Calculated properties

compound  symmetry  system  theory  average volume per atom [Å^3/atom]  measured
cubic IrPtCuGa  F-43m  -  MS0  13  -
rhombohedral In2GaAlSb4  R3m  -  r2SCAN+SOC  32  -
tetragonal Rb2GeF4Br2  I4/mmm  -  r2SCAN  25  -
tetragonal Rh4Ni2AlIn5  I4/mmm  -  r2SCAN  16  -
orthorhombic Ga3NP2  Imm2  (001)-plane biaxial strain: +0.8%  r2SCAN  17  -
L12 TiNi3  -  -  SevenNet-0 (machine-learned potential)  12  TiNi3 (P63/mmc): volume 11.67 Å³/atom (diffraction)
monoclinic Y2Co2RhGe  C2/m  -  HSE06  16  -
monoclinic LuHfGe4  Pm  -  r2SCAN+SOC  19  -